Calculated properties

Compound; Symmetry; experimental value; Theory; Result
C4H14F2N2O10P2U2; No. 2; -; r2SCAN+rVV10; "hole mass (at 4° from b) 5.7 m_e; hole mass (at 15° from the normal to the bc plane) 20 m_e; hole mass (at 19° from c) 30 m_e"
RuIrPd2; No. 160; -; DFT-r2SCAN; "shear modulus 99.8 GPa; Young's modulus 265 GPa; Poisson ratio 0.33; density 14.6 g/cm³; hydrostatic bulk modulus 253 GPa; universal anisotropy index 0.58"
C6H6NNaO3S; No. 14; volume 10.87 Å³/atom (120 K, diffraction); r2SCAN+rVV10; volume 10.5 Å³ per atom
V6FeSn; Pm-3; -; DFT-r2SCAN; "mean Bader basin volume (V) 12.3 Å³; mean Bader basin volume (Fe) 16.2 Å³; mean Bader basin volume (Sn) 21.2 Å³"